Calculated properties

Lu$_4$Cu$_3$ZnSn$_4$ in P$\bar{4}$3m by r2SCAN -> volume per atom 21.5 Å³/atom
CsCl-type NiAl by r2SCAN -> percentage of the positive CTE contribution offset by negative-Grüneisen modes at room temperature (r2SCAN) 0.00 %, α$_V$/3 at room temperature (r2SCAN, full QHA) 12.0 ppm/K, mean linear CTE mismatch with 21 × 10⁻⁶/K at room temperature (r2SCAN) 9.6 ppm/K [expt.: linear thermal expansion coefficient 13.5 10⁻⁶/K (polycrystal, 293 to 473 K, push-rod dilatometry)]